| crystal | symmetry | system | functional | remark | result | experiment |
|---|---|---|---|---|---|---|
| MoCo2B4 | Immm | (100) surface, 6.0 Å film | SevenNet-0 (machine-learned potential) | - | surface energy γ 2.52 J m⁻² | - |
| HfZrO<sub>4</sub> | P2<sub>1</sub>/m, #11 | (001) facet, 7.1 Å film | RPBE | doubtful: the cells may differ in a second way, such as a distortion that only some of them made, so their differences needn't come from the stated change | VBM depth below vacuum 5.64 eV | - |
| Sr<sub>2</sub>N | R-3m, #166 | - | r2SCAN+D3(BJ) | - | cell volume per atom 29.2 Å3/atom | - |
| HfVSi<sub>4</sub> | Amm2, #38 | (010) facet, 3.6 Å film | DFT-PBE | - | electronic density of states near the Fermi level (within about 0.2 eV) 1.240 states/eV per atom | - |
| Hf<sub>6</sub>Te<sub>5</sub>SeS<sub>6</sub> | - | atomically thin sheet | DFT-PBEsol | - | mixing energy relative to isostructural HfSeS and HfTeS sheets 0.707 meV/atom | - |
| CoNiSi<sub>4</sub> | Pmmn, #59 | (100) facet, 5.7 Å film | DFT (r2SCAN) | doubtful | electronic density of states near the Fermi level (within about 0.2 eV) 0.479 states/eV per atom | - |
| Ge<sub>3</sub>Si | P6<sub>3</sub>mc, #186 | neutral Si-on-Ge antisite defect (next to 1 Ge and 3 Si), 32-atom cell | TASK | - | calculated max. energy gap near E<sub>F</sub> 0.866 eV; calculated HOMO-LUMO gap 0.866 eV | - |
| LiCl | P63mc | (11-20) surface, 9.8 Å film | HSE06+D3(BJ) | - | calculated E<sub>g</sub> (direct) 7.152 eV | bulk LiCl (NaCl structure, Fm-3m): band gap = 9.4 eV |
| GeBi<sub>2</sub>Te<sub>4</sub> | R3m, #160 | atomically thin sheet, 1 layer | rev-vdW-DF2 | - | calculated E<sub>g</sub> (direct) 0.637 eV | bulk GeBi2Te4 (alloy, R-3m): band gap = 0.18 eV (10 K, photon-energy-dependent ARPES) |
| YGaO<sub>3</sub> | R-3c, #167 | - | HSE06@PBE | - | calculated bandgap 5.76 eV | - |
| ilmenite ZnSnO<sub>3</sub> | - | (0001) facet, 4.7 Å film | DFT-PBEsol | - | electron affinity χ 4.22 eV | - |
| AlCu | P-6m2, #187 | - | PET-OMat-S (machine-learned potential) | - | cell volume per atom 13.5 Å3/atom | AlCu (C2/m): volume = 14.03 Å³/atom (diffraction) |
| ZnHgTe<sub>2</sub> | P-4m2, #115 | - | DFT-PBEsol | - | cell volume per atom 30.9 Å3/atom | - |
| IrCoCuAl<sub>3</sub> | P4mm, #99 | Cd at the Al position (next to 4 Cu and 4 Ir), 1 in 12 | DFT (LDA) | doubtful: it includes the strain energy of another functional's geometry | ΔE<sub>sub</sub> 1.48 eV | - |
| HgCd<sub>2</sub>S<sub>2</sub>Se | P3m1, #156 | In at the Cd position (next to 3 S and 1 Se), 25% In | DFT-PBE | doubtful | M<sub>tot</sub> per cell 0.090 Bohr magnetons; maximum atom-resolved spin moment 0.022 Bohr magnetons | - |
| KCaCO3F | P-6m2 | (11-20) surface, 7.7 Å film | hybrid DFT (HSE06) | - | calculated E<sub>g</sub> (direct) 5.366 eV | - |
| Mg<sub>5</sub>Cd | C2/m, #12 | neutral interstitial Cd, 36-atom cell, Mg-rich | LAK | doubtful: it includes the strain energy of another functional's geometry | E<sub>form</sub> 2.30 eV | - |
| Sn<sub>3</sub>S<sub>4</sub>Se<sub>2</sub> | Cm, #8 | atomically thin sheet, 2 layers | PBE+D3(BJ) | doubtful | electron affinity χ 5.07 eV | - |
| NbW<sub>2</sub>CrP<sub>2</sub> | P4mm, #99 | (110) facet, 9.0 Å film | DFT-PBE | doubtful | mean distance to the closest neighbouring atom 2.431 Å; height difference between the highest and lowest nuclei in the film 8.030 Å; closest atom–atom distance 2.319 Å | - |
| HfSSe | P2<sub>1</sub>/m, #11 | atomically thin sheet, 3 layers | PBE+D3(BJ) | - | calculated bandgap 0.62 eV | - |
| wurtzite ZnTe | P63mc | (10-10) surface, 11.1 Å film | DFT-PBEsol | - | surface energy γ 0.29 J m⁻² | ZnTe (F-43m): surface energy = 0.56 J/m² ((110) face, fracture energy, fracture experiments) |
| Fe<sub>3</sub>Ni | Fm-3m, #225 | - | DFT (r2SCAN) | - | longitudinal acoustic velocity (polycrystalline average) 6.140 km s⁻¹; transverse acoustic velocity v<sub>T</sub> in polycrystalline form 3.340 km s⁻¹; Debye temperature from elastic constants 490.3 K | - |
| Al<sub>3</sub>As<sub>2</sub>Sb | Imm2, #44 | (010) facet, 18.8 Å film | DFT-PBE | - | electron affinity χ 4.24 eV | - |
| InAlAsP | P3m1, #156 | (11-20) facet, 4.1 Å film | DFT (r2SCAN) | - | calculated E<sub>g</sub> (direct) 2.459 eV | - |